## Ta3AlC2 MAX phase, biaxially strained by -0.75% in the (0001) plane
PBE results
computed band gap: 0.00 eV

## Sc2InAlN4 [Cm]
LDA results
remark: doubtful: it includes the strain energy of another functional's geometry
formation energy: -1.66 eV per atom

## ScGa2AlO6 [R3, no. 146]
PBEsol results
lowest optical phonon at the zone centre (negative if imaginary): 172.2 cm⁻¹
mean electronic relative permittivity: 4.243
long-wavelength refractive index (mean over directions): 2.060
birefringence (extraordinary less ordinary index): -0.058

## MgZnO2 [R3m], -4.5% biaxial strain in the (0001) plane, other dimensions held
PET-MAD-S 1.6+D3(BJ) (machine-learned potential) results
energy relative to the unstrained cell: 52.07 meV/atom
mean in-plane stress, positive in tension: -17.29 GPa

## MgZnNBr [R3m], at 1.5 GPa
r2SCAN+D3(BJ) results
computed smallest direct gap: 1.885 eV

## CdZn3S4 [P3m1, no. 156], (10-10) in-plane biaxial strain of +1.5%, no out-of-plane cell relaxation
r2SCAN+D4 results
computed band gap: 1.99 eV
experiment: Cd0.25Zn0.75S (alloy, P63mc): band gap 3.2 eV (film, optical absorption)

## Cr2GaC MAX phase, -3% strain applied along the [1-100] axis
PBEsol results
density of states within about 0.2 eV of the Fermi level: 0.786 states/eV per atom
energy relative to the unstrained cell: 9.950 meV/atom
uniaxial stress, positive in tension: -9.835 GPa

## Pb2SbNbO6 [Amm2, no. 38]
PBE results
formation energy: -1.69 eV per atom